Simulation summary

Formula	Space group	System	Functional	Computed band gap [eV]	experimental value
Ga1 In1 N4 Sc2	Amm2	-3.6% [100] uniaxial strain	HSE06	2.43	-
Rb2Te5	C2/m	-	TPSSh	0.88	-
zinc titanium nitride	I-42d	biaxial ε_∥ = +3%, (001) plane	HSE06	2.92	-
ordered CrS1.5Se0.5	P3m1	at 4 gigapascals	r2SCANh	0.56	-
In1 Si2 Zr1	P4/mmm	using the ZrInAl2 cell parameters	r2SCAN-L	0.00	-
Li2PbGeS3Se	Cm	+1% biaxial strain in the (010) plane	HSE06	2.75	-
wurtzite BP	P63mc	+2% uniaxial strain along [11-20]	r2SCANh	1.51	unstrained BP (F-43m): band gap = 2.0 eV (300 K)
stannite Cu2HgSiTe4	I-42m	+3% biaxial strain in the (110) plane	optB86b-vdW	0.00	-
K2Na2MgZn3P4	Fmm2	+3% uniaxial strain along [100]	DD-RSH-CAM	1.77	-
Ta2Sn	I4/mmm	-	HSE06	0.00	-
ordered Rb2Se0.5Te0.5	R-3m	biaxial ε_∥ = -3.6%, (11-20) plane	r2SCAN+D4	2.23	-
ordered CdS0.25Se0.75	P-4m2	-	LAK	1.46	-